Simulation summary

With DFT (PBEsol), we obtain for a gold dopant on a copper site (AuCu) (6-fold site) in SrPtCu4 in No. 187 (site fraction 1/24) a N(E) within ~0.4 eV of EF of 0.294 states/eV per atom.
Calculations on Cu2ZnGeS2Te2 in No. 42 with r²SCAN-L yield a computed E_gap of 0.0 eV.
Calculations on Al3InGe4O14 in No. 166 with TM yield a heat of formation of -2.0 eV/atom.
With HSEsol, we obtain for Mg2ZnTe3 in No. 9 a computed E_gap of 2.8 eV.
Calculations on TiHf3Se8 in No. 10 with rev-vdW-DF2 yield a heat of formation of -1.3 eV/atom.
With DFT (PBEsol), we obtain for Ti3Pt2NiSi3 in Imm2 a Debye temperature (elastic) of 422.0 K.
Calculations on Ir substituting for Pt in Pt2In3 in P-3m1 (1 in 12) with DFT-LDA yield a N(E) within ~0.4 eV of EF of 0.263 states/eV per atom.
With ωB97X, we obtain for a neutral Ta vacancy in Ca2LaTaN4 in Pmn21 (32-atom cell) a computed widest gap in the density of states around EF of 5.682 eV, a computed gap between the highest occupied and lowest unoccupied levels of 5.682 eV, a net spin magnetisation per cell of 5 Bohr magnetons and a largest local spin magnetic moment μ_spin of 0.736 Bohr magnetons.
Calculations on a (110) film of TaNiAl2 (about 8 Å thick (on the ordered crystal's own axes)) with TASK yield an E_vac − EF of 4.2 eV.
With HSEsol, we obtain for a gallium dopant on a cobalt site (GaCo) (12-fold site) in Co2Al5 in No. 194 (site fraction 1/8) a N(E) within ~0.4 eV of EF of 0.261 states/eV per atom.
With DFT (r2SCAN), we obtain for the (010) surface plane of InBiTe in No. 62 (slab thickness = 4.4 Å) a surface energy γ of 0.4 J/m^2.
With DFT (r2SCAN), we obtain for the (110) surface plane of ZrNb2Mo in No. 123 (slab thickness = 6.8 Å) an E_vac − EF of 4.4 eV.
With HISS, we obtain for MoReS3Te in No. 6 a N(E) within ~0.4 eV of EF of 0.296 states/eV per atom.
With DFT (r2SCAN), we obtain for a neutral hafnium-on-palladium antisite (HfPd) in HfPd2In in No. 123 (relative to the pure elements, supercell of 32 atoms) a defect formation enthalpy ΔHf of 1.5 eV.
Calculations on the (11-20) surface plane of lanthanum scandium oxide in No. 187 (slab thickness = 17.8 Å) with hybrid DFT (HSE06) yield a computed E_gap of 1.9 eV. When bulk LaScO3 (Pnma) is measured, the band gap is 6.0 eV (onset of optical conductivity).
Calculations on Ba2CN2Br2 in C2/m with DFT (PBEsol) yield a volume of 26 Å³/atom.
With r²SCAN+D3(BJ)-ATM+SOC, we obtain for the (010) surface of Ga2SSeTe in Cm (3.9 Å film) an ionization energy of 5.8 eV.
Calculations on a neutral molybdenum vacancy defect (VMo) (next to 7 Ge and 2 Si) in TaMo3Si2Ge6 in No. 6 (calculated in a cell of 24 atoms) with HISS yield a N(E) within ~0.4 eV of EF of 0.217 states/eV per atom.
With r²SCAN+D3(BJ), we obtain for a two-dimensional (2D) nanosheet of InSiS3 in No. 162 (1 layer thick) an electron affinity (EA) of 4.2 eV.
Calculations on Ca3MoO6 in No. 148 with hybrid DFT (HSE06) yield a computed widest gap in the density of states around EF of 4.115 eV and a computed gap between the highest occupied and lowest unoccupied levels of 4.115 eV.
Calculations on La5Tl3 in No. 15 with DFT (r2SCAN) yield a N(E) within ~0.4 eV of EF of 0.975 states/eV per atom.
With r²SCAN+rVV10, we obtain for a sulfur dopant on a tellurium site (STe) (site 1 of 6) in TiMo3Se2Te6 in No. 156 (site fraction 1/18) a lattice constant a of 3.511 Å, a c of 27.59 Å, a mean dopant–neighbour distance over the 3 closest atoms of 2.412 Å and a lattice volume change on a per-atom basis of -1.159 %.
Calculations on NiRu2Cu2Al5 in No. 8 with MS-PBEl yield a N(E) within ~0.4 eV of EF of 0.460 states/eV per atom.
Calculations on the (11-20) surface plane of Mg2Cd3Se3Te2 in No. 160 (slab thickness = 8.8 Å) with r²SCAN+rVV10 yield an electron affinity (EA) of 3.8 eV.